Crystal, Symmetry, System, Theory, Remark, Result, observed
orthorhombic VSnHf2O8, Cmm2, -, PET-OMat-S (machine-learned potential), -, modulus of rigidity (Hill average) 96.57 GPa; E_VRH 249.7 GPa; Poisson's ratio from the Hill-averaged bulk and shear moduli 0.293; aggregate compressional wave velocity VP 6.635 km s⁻¹; aggregate shear-wave velocity VS 3.590 km s⁻¹; Debye temperature ΘD from the average sound velocity 519.7 K, -
rhombohedral GaCuPdBa, R3m, -, DFT (r2SCAN), -, mass density 6.707 g/cc; nearest-neighbor distance averaged over all atoms 2.706 Å; lattice parameter along the a axis 4.380 Å; mean distance between the copper site and the 6 closest atoms 2.601 Å, -
hexagonal Ni2Cr, P63/mmc, same cell size and shape as CrRh2, DFT (r2SCAN), -, net magnetic moment μ 1.48 μB per atom, -
orthorhombic GeHfO4, C2221, -, DFT-PBEsol, without LO-TO splitting, highest Γ-point phonon frequency 1010 cm^-1, -
monoclinic SnCdSiO5, C2/c, pressure: 4 GPa, M06-2X, -, theoretical min. direct gap 7.889 eV, -
WZ AlAs, -, +2.4% [0001] uniaxial strain, DFT (r2SCAN), -, atomic volume 23.2 Å3/atom, unstrained AlAs (F-43m): volume 22.67 Å³/atom (diffraction)
tetragonal In2SbBi, I-42d, -, DFT (r2SCAN), -, compression modulus 40 GPa, -
monoclinic Al5CuCo, Cm, -, hybrid DFT (HSE06), -, theoretical electronic band gap 0.00 eV, -
rhombohedral LaBaNO, R3m, +1% (10-10) biaxial strain, AM05, -, energy difference ΔE with respect to the unstrained lattice 1.594 meV atom⁻¹; mean in-plane normal stress in the tension-positive convention 1.351 GPa, -
L12 Cu3Au, -, -, HISS, without LO-TO splitting, highest Γ-point phonon frequency 207 cm^-1, -
monoclinic In2Ag2MgSr, C2/m, -, DFT (r2SCAN), -, electronic DOS in a window of about ±0.4 eV centered on the Fermi energy 0.385 states/eV per atom, -
cubic PdCoV6, Pm-3, -, SevenNet-0 (machine-learned potential), -, modulus of rigidity (Hill average) 33.33 GPa; E_VRH 94.60 GPa; elastic stiffness c11 227.4 GPa; elastic stiffness c12 177.9 GPa; elastic stiffness c44 40.65 GPa; Poisson's ratio from the Hill-averaged bulk and shear moduli 0.419, -
tetragonal PdNb2, I4/mcm, -, DFT (r2SCAN), doubtful, electrical resistivity at 300 K 103.2 micro-ohm cm, -
trigonal SnSi6C, P3m1, -, PET-OMat-S (machine-learned potential), -, atomic volume 19.4 Å3/atom, -
rhombohedral Zn4Mg3S7, R3m, -, DFT (r2SCAN), -, effective mass of electrons 0.22 m₀, -
orthorhombic ordered Sc0.4Al0.6N, Imm2, -, DFT (r2SCAN), doubtful, orientationally averaged effective hole mass (harmonic average) 4.388 m₀, -